Simulation summary

| formula | space group | case | functional | remark | static k value | observed |
|---|---|---|---|---|---|---|
| Li2MgGeTe4 | I-4 | +2% biaxial strain in the (001) plane, other dimensions held | DFT-PBEsol | - | 9.5 | - |
| tetragonal KRbMg2Sb2 | P4mm | - | DFT (r2SCAN) | - | 11.0 | - |
| monoclinic Na2YScSe2S2 | P2/m | - | DFT-PBEsol | - | 16.2 | - |
| orthorhombic CsCuS | Cmcm | +2.4% [010] uniaxial strain | DFT (r2SCAN) | - | 7.3 | - |
| orthorhombic ordered Cs0.2K0.8Cl | Immm | - | r²SCAN+D4 | - | 5.5 | - |
| hexagonal Ba2SrCl6 | P-62m | - | r²SCAN+D3(BJ) | - | 9.1 | - |
| orthorhombic KNbO3 (potassium metaniobate) | Amm2 | shear strain of +3.38% between the [001] and [100] directions | r²SCAN+D3(BJ)-ATM | - | 44.6 | unstrained KNbO3 (Amm2): static permittivity 700 (293 K, approximate value) |
| trigonal Cs2KBr3 | P-3m1 | - | DFT-PBEsol | - | 5.7 | - |
| trigonal CaZnBiH | P3m1 | - | DFT (r2SCAN) | doubtful | 25.6 | - |
| monoclinic ZnAl2ZrN4 | Pm | - | DFT-PBEsol | - | 11.5 | - |
| triclinic Mg4AlGa3As4O4 | P1 | - | DFT (r2SCAN) | - | 11.9 | - |
| ScInGa2N4 | I-4 | on the lattice of YInGa2N4 | DFT-PBEsol | - | 13.1 | - |
| tetragonal KNaSe | P4/nmm | - | r²SCAN+D4 | - | 7.8 | - |
| monoclinic KRbAl2S4 | Pm | - | DFT (r2SCAN) | - | 8.2 | - |
| Ba2LaSbO6 | C2/m | - | r²SCAN+D3(BJ)-ATM | - | 21.2 | Ba2LaSbO6 (R-3): static permittivity 15.8 (polycrystal, resonant modes of a filled microwave cavity) |
| orthorhombic ZnAlInO4 | Imma | - | DFT (r2SCAN) | - | 10.7 | - |
| trigonal KMgRhCl6 | P312 | - | DFT-PBEsol | - | 5.6 | - |
| tetragonal CdS (cadmium monosulfide) | P4_2/mnm | -3.6% [110] uniaxial strain, lateral dimensions fixed | DFT (r2SCAN) | - | 8.3 | unstrained CdS (P63mc): static permittivity 9.4 (low frequency) |
| cubic Ba2AlNbO6 (barium aluminum niobate) | Fm-3m | -1.2% [111] uniaxial strain | DFT-PBEsol | - | 25.4 | - |
| cubic Mg4SnGeO8 | F-43m | - | DFT-PBEsol | - | 9.6 | - |
| orthorhombic YAlO3 (yttrium monoaluminate) | Imma | - | DFT-PBEsol | - | 23.7 | YAlO3 (orthorhombic, Pnma): static permittivity 16 (at 1 MHz) |
| CsYSe2 | R-3m | - | DFT-PBEsol | - | 12.9 | - |
| rhombohedral LuGaAl2O6 | R3m | - | DFT (r2SCAN) | - | 15.2 | - |
| cubic Ca6ZrSe8 | Fm-3m | pressure: 1 GPa | DFT (r2SCAN) | - | 12.1 | - |